| compound | symmetry | case | method | remark | result | expt. |
|---|---|---|---|---|---|---|
| Y3SbTe6 | #12 | - | r²SCAN+rVV10 | - | bulk modulus K 35 GPa | - |
| Pb4PtIr3O14(011) | #53 | - | r2SCAN | - | E_surf 1.17 J m-2 | - |
| Y2HfO5 | #15 | - | r2SCAN | - | atomic volume 13.6 Å^3/atom | - |
| Mo2GaB2 | #127 | - | r2SCAN | - | atomic volume 10.9 Å^3/atom | - |
| W3Te2Se4 | #12 | - | r2SCAN | - | shear modulus 18 GPa; E 45 GPa | - |
| Pd2MnSn | Fm-3m | - | r2SCAN | - | atomic volume 16.3 Å^3/atom | volume 16.25 Å³/atom (diffraction) |
| Co5Ga4Ge(31-2) | #12 | - | RPBE | - | DFT (RPBE) adsorption energy for H* -0.21 eV; DFT (RPBE) adsorption energy for Cl* -0.57 eV; RPBE adsorption energy of H relative to that of Cl 0.36 eV | - |
| La3AlO6 | Cmc21 | - | r²SCAN+rVV10 | - | shear modulus 50 GPa; E 132 GPa | - |
| LiRe2Al | #216 | - | r2SCAN | - | bulk modulus K 218 GPa | - |
| Sc7Ga(AsO4)8 | #12 | - | G0W0 with spin-orbit coupling | - | computed energy band gap 6.36 eV | - |
| Li3MgBeAl7Sb4Te8 | #1 | - | HSE06 | - | computed energy band gap 1.86 eV | - |
| In2Se5 | #11 | - | HSE06 | - | computed smallest direct gap 1.98 eV | - |
| BaZn2O3 | Cmc21 | - | r²SCAN+rVV10 | - | E_f -2.09 eV atom⁻¹ | - |
| Pd5Hg | #12 | - | LDA | - | shear modulus 47 GPa; E 130 GPa | - |
| lanthanum orthoarsenate (LaAsO4) | #141 | (100) face | r2SCAN | - | electron affinity E_ea calculated with a semilocal XC functional 2.88 eV; semilocal ionization energy 7.80 eV | - |
| Li2CdGeSe4 | #31 | - | evGW0 from r²SCAN | - | evGW0 direct band gap 3.25 eV | Li2CdGeSe4 (Pna21): band gap 2.5 eV (powder, diffuse reflectance) |
| tristrontium diarsenate (Sr3(AsO4)2) | #166 | - | r²SCAN+rVV10 | - | magnetization M 0.00 μB per atom | - |
| Nb3Cu2Pb2 | #65 | - | r2SCAN | - | magnetization M 0.00 μB per atom | - |
| Nd3Pt2 | #148 | H interstitial | r2SCAN | 4f moments left out | binding energy of a single interstitial H atom 0.95 eV; relaxation volume of one H interstitial -2.7 Å³; change in the cell's net magnetic moment due to a single hydrogen interstitial 0.00 μ_B | - |
| La3SmNi4 | #25 | - | r2SCAN | - | shear modulus 15 GPa; E 41 GPa | - |
| Ho2AlGe2(110) | #71 | - | r2SCAN | - | work function Φ 4.32 eV | - |
| Na4Ga3Ge3O12(OH) | R3c | gap: HSE06, wavelength: 589, thickness: 500 | r2SCAN | - | computed Kane energy at the minimum direct band gap 0.59 eV | - |
| magnesium ferrite (MgFe2O4) | #91 | - | r2SCAN | - | atomic volume 10.4 Å^3/atom | volume 9.98 Å³/atom (diffraction) |
| Ag2Rh2O7 | #227 | - | SCAN | - | magnetization M 0.28 μB per atom | - |